Calculated properties

1. RhNiAgAl<sub>3</sub> (Amm2): MACE-MPA-0 (machine-learned potential) volume 13.9 Å³ per atom
2. Nb<sub>5</sub>Cu (P4/mmm): HSE06 formation energy 0.06 eV per atom
3. Ba3RhC3N3 (P63/m), -1.6% uniaxial strain along [11-20]: PBEsol volume 21.0 Å³ per atom
4. InB<sub>6</sub>N<sub>4</sub>As<sub>3</sub> (Imm2): GFN1-xTB (tight binding) density of states within about 0.4 eV of the Fermi level 0.076 states/eV per atom
5. Ti<sub>6</sub>AlInN<sub>2</sub> (P4/mmm), at the lattice parameters of Ti<sub>6</sub>TlInN<sub>2</sub>: r2SCAN reflectance at 589 nm 53.73 %, refractive index at 589 nm 4.215, extinction coefficient at 589 nm 3.040, refractive index at 193 nm 1.453, extinction coefficient at 193 nm 2.422
6. β-O, (0001)-plane biaxial strain: -2%: rVV10 largest spin moment on one atom 0.646 μB, energy relative to the unstrained cell 0.521 meV/atom, mean in-plane stress, positive in tension -0.255 GPa
7. Cs2AgBiBr6 (Fm-3m), +2% biaxial strain in the (111) plane: TPSS volume 38.3 Å³ per atom
8. BaO (P6<sub>3</sub>mc): PBEsol+D3(BJ) volume 23.3 Å³ per atom
9. SnTe2 (P63mc), +1.5% uniaxial strain along [0001]: r2SCAN+D3(BJ) volume 32.0 Å³ per atom
10. C3H12AlN (R3m), at 3 GPa: G0W0+BSE binding energy of the lowest direct exciton 1.621 eV, energy of the lowest bright exciton 6.503 eV, refractive index at 589 nm with excitons 1.675
11. B1 CdTe, uniaxially strained by -0.8% along [001]: CHGNet 0.3.0 (machine-learned potential) energy relative to the unstrained cell 0.139 meV/atom, uniaxial stress, positive in tension -0.121 GPa
12. TaZn<sub>7</sub> (Fm-3m), uniaxially strained by -1.5% along [111]: r2SCAN lattice constant a 7.779 Å, density 9.014 g/cm³, mean distance to the nearest neighbour 2.733 Å, shortest distance from Ta to its first shell of neighbours 2.733 Å, longest distance from Ta to its first shell of neighbours 2.768 Å, mean transverse strain 0.421 %
13. Hf<sub>2</sub>TiSiO<sub>8</sub> (Cmm2), (001)-plane biaxial strain: -3%: PBEsol (remark: doubtful) electron effective mass 1.65 electron masses
14. CaPb<sub>4</sub>Te<sub>5</sub> (I4/m): HSEsol computed band gap 1.53 eV
15. C<sub>6</sub>H<sub>3</sub>Cl<sub>3</sub> (C2/c), (001)-plane biaxial strain: -0.8%: rVV10 (remark: doubtful) electron effective mass 1.16 electron masses
16. Si3Ge4 (C2/m), at 4 GPa: GFN1-xTB (tight binding) (remark: doubtful: the gap is so narrow that the bands may be inverted) electron effective mass 0.31 electron masses
17. LiMnAs (P4/nmm), (100)-plane biaxial strain: +0.5%: PBEsol largest spin moment on one atom 3.449 μB, energy relative to the unstrained cell 0.229 meV/atom, mean in-plane stress, positive in tension 0.551 GPa; vs experimental value: LiMnAs (P4/nmm): ordered moment = 3.72 μB (for Mn, at 1.6 K, by neutron diffraction, on a powder)
18. ZrPdGe (P-6m2): PET-OMAD-S (machine-learned potential) lowest optical phonon at the zone centre (negative if imaginary) 82.84 cm⁻¹
19. SrNb<sub>2</sub>O<sub>6</sub> (P-31m), P = 7.5 GPa: r2SCAN (remark: doubtful) electron effective mass 1.56 electron masses
20. CH<sub>4</sub>N<sub>2</sub>S (P2<sub>1</sub>/c), P = 4 GPa: LDA computed smallest direct gap 3.969 eV
21. Ga<sub>5</sub>P<sub>2</sub>As<sub>2</sub>Sb (C2): r2SCAN+D3(BJ) (remark: doubtful: it includes the strain energy of another functional's geometry) formation energy -0.40 eV per atom
22. Fe<sub>4</sub>Ir<sub>2</sub>GaSi (P-4m2): PBEsol formation energy -0.29 eV per atom
23. KRb2Pb2Cl8 (#2): PET-MAD-S 1.6 (machine-learned potential) lowest optical phonon at the zone centre (negative if imaginary) 30.11 cm⁻¹
24. CrRh<sub>6</sub>Sn (P4/mmm): LDA (remark: doubtful: it includes the strain energy of another functional's geometry) formation energy -0.18 eV per atom
25. Co5Au (Cmmm): MACE-MPA-0 (machine-learned potential) shear modulus (Hill average) 88.49 GPa, Young's modulus (Hill average) 228.1 GPa, Poisson's ratio (Hill average) 0.289, longitudinal speed of sound in a polycrystal 5.161 km/s, transverse speed of sound in a polycrystal 2.813 km/s, elastic Debye temperature 406.1 K
26. LiCuSe (P6<sub>3</sub>/mmc): HSE06 computed smallest direct gap 1.681 eV
27. Sc3Pd2GaSn3 (P-6): r2SCAN volume 20.1 Å³ per atom
28. InGa2AlSb4 (Fmm2): PBEsol volume 30.2 Å³ per atom
29. Cd<sub>2</sub>Sn<sub>3</sub>ZnO<sub>6</sub> (P4mm): rVV10 computed smallest direct gap 1.297 eV
30. HgMg<sub>2</sub>Zn<sub>2</sub>STe<sub>4</sub> (P1), at the lattice parameters of HgZn<sub>2</sub>Cd<sub>2</sub>STe<sub>4</sub>: PBEsol electron effective mass 0.10 electron masses
31. Zn<sub>4</sub>GeSTe<sub>4</sub> (I4mm): PBEsol formation energy -0.19 eV per atom
32. L12 PdCu<sub>3</sub>: HSE06 volume 12.8 Å³ per atom; vs experimental value: volume = 12.56 Å³/atom (diffraction)